DFT results

- Cd3Y2In3 (#187): PBEsol lattice constant a 5.119 Å, lattice constant c 9.075 Å, density 6.929 g/cm³, mean distance to the nearest neighbour 2.981 Å
- Hf2Cd (#139): PBE lattice constant a 3.078 Å, lattice constant c 13.91 Å, density 11.83 g/cm³, mean distance to the nearest neighbour 3.063 Å [measured: a = 3.27, c = 11.88 Å (MoSi2 type)]
- MnNiP2S6 (#5), -1.2% biaxial strain parallel to (001): rev-vdW-DF2 lattice constant a 5.813 Å, lattice constant b 10.08 Å, lattice constant c 6.639 Å, density 3.281 g/cm³, mean distance to the nearest neighbour 2.127 Å, shortest distance from S to its first shell of neighbours 2.038 Å
- ZrMo3N4 (#164), at 12 gigapascals: r2SCAN lattice constant a 2.863 Å, lattice constant c 11.42 Å, density 8.914 g/cm³, mean distance to the nearest neighbour 2.161 Å, shortest distance from Mo to its first shell of neighbours 2.138 Å, longest distance from Mo to its first shell of neighbours 2.175 Å
- WSe3 (P4/ncc), -0.5% biaxial strain in the (001) plane: r²SCAN+D3(BJ) lattice constant a 6.144 Å, lattice constant c 12.06 Å, density 6.140 g/cm³, mean distance to the nearest neighbour 2.342 Å, shortest distance from W to its first shell of neighbours 2.238 Å, longest distance from W to its first shell of neighbours 2.446 Å
- Ga2AlNAs2 (#156), +1.5% biaxial strain parallel to (0001): PBE lattice constant a 3.861 Å, lattice constant c 9.230 Å, density 4.601 g/cm³, mean distance to the nearest neighbour 2.219 Å, shortest distance from As to its first shell of neighbours 2.415 Å, longest distance from As to its first shell of neighbours 2.474 Å
- CdZn4Te5 (#119): PBE lattice constant a 4.431 Å, lattice constant c 31.38 Å, density 5.455 g/cm³, mean distance to the nearest neighbour 2.700 Å, shortest distance from Te to its first shell of neighbours 2.681 Å, longest distance from Te to its first shell of neighbours 2.837 Å
- LaPt5 (P6/mmm), +1.5% biaxial strain in the (0001) plane: PBEsol lattice constant a 5.464 Å, lattice constant c 4.332 Å, density 16.52 g/cm³, mean distance to the nearest neighbour 2.759 Å, shortest distance from Pt to its first shell of neighbours 2.679 Å, longest distance from Pt to its first shell of neighbours 2.732 Å [measured: unstrained LaPt5 (P6/mmm): a = 5.393, c = 4.381 Å (polycrystal, X-ray diffraction)]